Simulation summary

crystal, symmetry, case, method, remark, result, expt.
CsCl-type CuPd, -, under 16 GPa, DFT-PBEsol, -, volume 12.1 Å³/atom, CuPd (Pm-3m) at ambient pressure: volume = 13.34 Å³/atom (diffraction)
Tl₂SeI₄, I4/mmm, -, PET-OMAD-S (machine-learned potential), -, elastic constant C44 4.33 GPa; Poisson's ratio (Hill average) 0.300; longitudinal speed of sound in a polycrystal 1.874 km/s; transverse speed of sound in a polycrystal 1.002 km/s; elastic Debye temperature 98.64 K, -
TlPS₂Se₂, C2, -, vdW-DF-C09, doubtful: it includes the strain energy of another functional's geometry, energy of formation -0.22 eV/atom, -
Pt₃Mo₂Mg, P4/mmm, -, DFT-HSE06, "doubtful: the average over energy may be far from the value at the Fermi level itself, and can even change the other way", density of states within about 0.2 eV of the Fermi level 0.498 states/eV per atom, -
CaBa₃, Fm3̄m, cell parameters taken from Ba₃Sr, MS2, doubtful, mean Fermi velocity 1.889 10⁵ m/s, -
Ti2Pd2LiAg, Amm2, -, DFT-PBEsol, without LO-TO splitting, top optical phonon 468 cm-1, -
PtVHf₂, P4/mmm, -, RPA@r²SCAN, -, energy of formation -0.53 eV/atom, -
SeTe₂, P1, -, HSE06+D3, -, density 5.695 g/cm³; mean distance to the nearest neighbour 2.617 Å; lattice constant a 4.516 Å; lattice constant b 7.100 Å; lattice constant c 7.113 Å; mean distance from the Te site to its 2 nearest neighbours 2.683 Å, -
orthorhombic WO₃, Pbcn, under 12 GPa, vdW-DF-cx, -, calculated band gap 1.76 eV, WO3 (phase not stated) at ambient pressure: band gap = 2.6 eV (direct)
AlMgY, Imma, cell parameters taken from CaMgAl, DFT-PBEsol, -, electron-phonon coupling constant λ 0.460; electrons' mean free path at 300 K 3.963 nm, -
NbN, I4₁md, "+2.4% biaxial strain in (001), no Poisson relaxation", DFT-PBEsol, doubtful, mean electronic relative permittivity 27.18; long-wavelength refractive index (mean over directions) 5.213, -
BiTlS₂, R3̄m, -, SCAN, -, calculated smallest direct gap 0.545 eV, band gap = 0.4 eV